DFT results

- tetragonal BaSnN$_{2}$ in P4/nmm: r²SCAN+rVV10 volume 17.7 Å³/atom
- Sn2CN4 in Aea2, +1.2% uniaxial strain along [001]: DFT-r2SCAN volume 19.2 Å³/atom
- tetragonal CaSnTe$_{2}$ in P4/mmm: PET-MAD-S 1.6 (machine-learned potential) volume 32.4 Å³/atom
- LiO in C2/m: HISS volume 8.7 Å³/atom [experiment: LiO (P63/mmc): volume 8.47 Å³/atom (diffraction)]
- cubic CaSc$_{3}$N in Pm-3m: SCAN volume 20.6 Å³/atom
- cubic MgO$_{2}$ in Pa-3, -2% biaxial strain in the (001) plane: PET-OMat-S (machine-learned potential) volume 9.5 Å³/atom
- monoclinic BaCO$_{3}$ in P2$_{1}$/m, at 4 GPa: DFT-PBEsol (remark: doubtful: it relaxed to a cell whose proportions differ from the given one's by over 8%) volume 13.9 Å³/atom [experiment: BaCO3 (Pnma) at ambient pressure: volume 15.23 Å³/atom (diffraction)]
- monoclinic InTe in C2/m: r²SCAN+D3(BJ) volume 35.7 Å³/atom [experiment: InTe (Fm-3m): volume 29.22 Å³/atom (diffraction)]
- hexagonal LaIrP in P6$_{3}$/mmc: DFT-PBEsol volume 20.2 Å³/atom
- orthorhombic Mo$_{5}$Ru$_{3}$ in Cmmm: DFT-PBEsol volume 14.7 Å³/atom
- CdI2-type SiS$_{2}$: DFT (LDA) volume 17.4 Å³/atom [experiment: SiS2 (I-42d): volume 21.34 Å³/atom (diffraction)]
- tetragonal Pb$_{2}$CaBiBr$_{2}$Cl in P4/mmm: DFT-r2SCAN volume 35.2 Å³/atom
- orthorhombic SrLaAgSeTe$_{2}$ in Cmcm: HISS+SOC volume 30.9 Å³/atom
- tetragonal Si$_{4}$C$_{3}$Ge in I-42m, at 5 GPa: DFT-PBEsol volume 12.2 Å³/atom
- AgAlS2 in R-3m, -3.6% uniaxial strain along [1-100]: DFT-r2SCAN volume 19.1 Å³/atom [experiment: unstrained AgAlS2 (P3m1): volume 18.14 Å³/atom (diffraction)]
- trigonal MnBiSbO$_{6}$ in P312: DFT (LDA) (remark: doubtful) volume 11.5 Å³/atom
- orthorhombic Ag$_{2}$AsOF$_{5}$ in Imm2: DFT-PBEsol volume 17.2 Å³/atom
- tetragonal Y$_{3}$Hg$_{2}$Ga in P4/mmm: DFT-r2SCAN volume 24.6 Å³/atom
- tetragonal Mg$_{3}$Si$_{2}$ in P4/mbm: DFT-r2SCAN volume 19.0 Å³/atom
- 1T-SiTe$_{2}$ in P-3m1, -1% uniaxial strain along [11-20]: r²SCAN+D3(BJ) volume 27.7 Å³/atom
- hexagonal TiMo$_{3}$N$_{4}$ in P-6m2: PET-OMAD-S (machine-learned potential) volume 9.7 Å³/atom
- TiVGe2Si2 in F222: DFT-r2SCAN volume 14.1 Å³/atom
- VRh3 in Pm-3m, -1.5% uniaxial strain along [111]: DFT-PBEsol volume 13.1 Å³/atom [experiment: unstrained VRh3 (Pm-3m): volume 13.55 Å³/atom (diffraction)]
- tetragonal InB$_{3}$As$_{4}$ in P-4m2: DFT-PBEsol volume 16.5 Å³/atom
- monoclinic Cu$_{2}$TiS$_{3}$ in C2/m: DFT-r2SCAN volume 17.1 Å³/atom
- tetragonal TaRhNiCu in I-4m2: r²SCAN+rVV10 volume 13.1 Å³/atom
- cubic InN, at 2.5 GPa: GFN1-xTB (tight binding) volume 16.9 Å³/atom [experiment: InN (P63mc) at ambient pressure: volume 15.39 Å³/atom (diffraction)]
- tetragonal LuIn in P4/mmm: DFT-HSE06 volume 25.2 Å³/atom
- monoclinic Cd$_{2}$Hg$_{2}$ZnSe$_{5}$ in Cm: DFT-r2SCAN volume 27.8 Å³/atom
- tetragonal BeMgSn$_{2}$As$_{4}$ in I-42m: r²SCAN+SOC volume 24.7 Å³/atom
- triclinic PdS$_{2}$Cl$_{6}$ in P-1, at 4 GPa: PET-OMAD-S+D3(BJ) (machine-learned potential) (remark: doubtful: it relaxed to a cell whose proportions differ from the given one's by over 8%) volume 19.7 Å³/atom
- Na2AgTlBr3Cl3 in P1: r²SCAN+SOC volume 27.4 Å³/atom